face-centered cubic metallic silver
functional: r2SCAN meta-GGA
average electron speed at the Fermi level: 14.68 10⁵ m/s
G_Hill: 29.78 GPa
aggregate Young's modulus Y (VRH): 81.60 GPa
single-crystal elastic constant C11: 125.5 GPa
single-crystal elastic constant C12: 93.93 GPa
single-crystal elastic constant C44: 45.49 GPa
measured: shear modulus = 29.5 GPa, Young's modulus = 76 GPa (fcc, annealed), C11 = 124 GPa (single crystal, 300 K), C12 = 90.7 GPa (fcc, single crystal, 298 K, adiabatic), C44 = 46 GPa (single crystal, 300 K)

TiTa (Cmmm), +1% biaxial strain in the (001) plane
functional: DFT (PBEsol)
longest Ti–X distance (X = first-shell neighbor): 2.835 Å
strain along the (001) plane normal: -1.285 %

SiSn (P-3m1)
functional: revTPSS
remark: doubtful
average electron speed at the Fermi level: 4.420 10⁵ m/s

GaSc₅N₆ (Amm2)
functional: DFT (PBEsol)
calculated electronic band gap: 0.66 eV

In₂AlP₂As (P3m1)
functional: PBE+D3
remark: without LO-TO splitting
ω_max(Γ): 420 1/cm

orthorhombic tridymite (silicon(IV) oxide) (C222₁), biaxially strained by -0.8% in the (100) plane
functional: PET-OMat-S (machine-learned potential)
total energy per atom referenced to zero strain: 0.647 meV per atom
mean biaxial stress (tension positive): -0.777 GPa

NbWAl₁₀ (R-3)
functional: r2SCAN meta-GGA
average volume per atom: 15.5 Å3/atom

AlB₃N₄ (R3m), 0.5 GPa
functional: rVV10
cell parameter a: 2.652 Å
lattice parameter c: 38.43 Å
crystallographic density D_x: 2.457 g/cm^3
mean distance to the closest neighbouring atom: 1.564 Å
shortest B nearest-neighbour distance: 1.532 Å
longest B–X distance (X = first-shell neighbor): 1.532 Å

TaNbAl₆ (Cmmm), biaxially strained by -0.75% in the (010) plane
functional: DFT-LDA
mean density of states in a window of roughly ±0.2 eV centred on E_F: 0.135 states/eV per atom

defect chalcopyrite CdAl2Se4 (I-4)
functional: PBE0@PBE
calculated min. direct gap: 3.681 eV
measured: band gap = 3.08 eV (13 K, optical energy gap)

HfTi3Si3Ge (Pm), +1.6% biaxial strain in the (010) plane
functional: DFT-LDA
mean density of states in a window of roughly ±0.2 eV centred on E_F: 0.328 states/eV per atom

IrSi (P213)
functional: DFT (PBEsol)
G_Hill: 93.75 GPa
aggregate Young's modulus Y (VRH): 252.4 GPa
single-crystal elastic constant C11: 394.5 GPa
single-crystal elastic constant C12: 212.8 GPa
single-crystal elastic constant C44: 95.74 GPa
Hill-averaged Poisson ratio: 0.346